| Crystal | Symmetry | Case | Theory | Remark | Result | experimental value |
|---|---|---|---|---|---|---|
| Nb4O6Sr | P4/mmm, No. 123 | Sc_i defect | DFT (r2SCAN) | with one Nb atom pushed out of its site, with the framework broken | E_bind (single Sc interstitial) -0.47 eV | - |
| MoOsV2 | Fm-3m, No. 225 | - | DFT (r2SCAN) | - | V/N 13.8 Å^3/atom | - |
| TlPt2Se3 | P-3m1 | - | hybrid DFT (HSE06) | - | theoretical lowest direct bandgap 0.86 eV; theoretical fundamental gap including spin–orbit effects 0.46 eV | - |
| Fe3Ga3Mn2 | Pmmm, No. 47 | (112) surface plane, slab: large | DFT (r2SCAN) | - | DFT-r2SCAN adsorption energy of atomic hydrogen -0.898 eV | - |
| CuMn2Pd6 | P4_2/mnm, No. 136 | (110) surface plane | DFT (r2SCAN) | - | WF 4.72 eV | - |
| BiNd2O | P4/nmm, No. 129 | - | DFT (r2SCAN) | - | shear modulus μ 36 GPa; Young modulus 94 GPa | - |
| N6W5 | P6_3/mcm, No. 193 | Li_i defect | DFT (r2SCAN) | - | E_bind (single Li interstitial) 1.05 eV; single-Li insertion potential 1.05 V; effective volume of one added lithium atom 2.1 Å3; change in total magnetic moment of the cell on adding one Li atom 0.00 Bohr magnetons | - |
| chalcopyrite AgInTe2 | - | - | DFT (r2SCAN) | - | V/N 34.1 Å^3/atom | volume 33.02 Å³/atom (diffraction) |
| AsSe2SiZr2 | P-4m2, No. 115 | - | DFT (r2SCAN) | - | net magnetic moment μ 0.00 μ_B/atom | - |
| NbGe38Sb7I8 | R3 | - | HSEsol | - | formation energy from the elements -0.04 eV atom⁻¹ | - |
| B6Hf2Y | P6/mmm, No. 191 | (30-32) surface plane | DFT (r2SCAN) | - | WF 3.53 eV | - |
| Ca3SnTe4 | Cmmm, No. 65 | - | r2SCAN+rVV10 | - | formation energy from the elements -1.49 eV atom⁻¹ | - |